DFT results

Formula & Space group & Case & Method & Volume [Å³/atom] & measured \\
\hline
Zr3TiO8 & I-42m & - & LDA & 10.5 & - \\
La2NiO4 & Fmmm & - & MACE-MPA-0 (machine-learned potential) & 13.6 & La2NiO4 (Cmce): volume = 13.44 Å³/atom (diffraction) \\
HgZnSSe & R3m & - & RPBE & 25.9 & - \\
NbAlMg4O8 & I-4 & - & MACE-MPA-0+D3(BJ) (machine-learned potential) & 12.8 & - \\
CdHgSSe & R3m & +1.6% uniaxial strain along [0001] & Stillinger-Weber (force field) & 26.6 & - \\
pyrite-type RuS2 & - & at 9 gigapascals & PBEsol & 13.9 & RuS2 (Pa-3) at ambient pressure: volume = 14.72 Å³/atom (diffraction) \\
HgCdSTe & Pmm2 & - & PET-MAD-S 1.6 (machine-learned potential) & 30.4 & - \\
TiSi & Cmmm & +1% biaxial strain in the (010) plane & MACE-MPA-0 (machine-learned potential) & 14.4 & - \\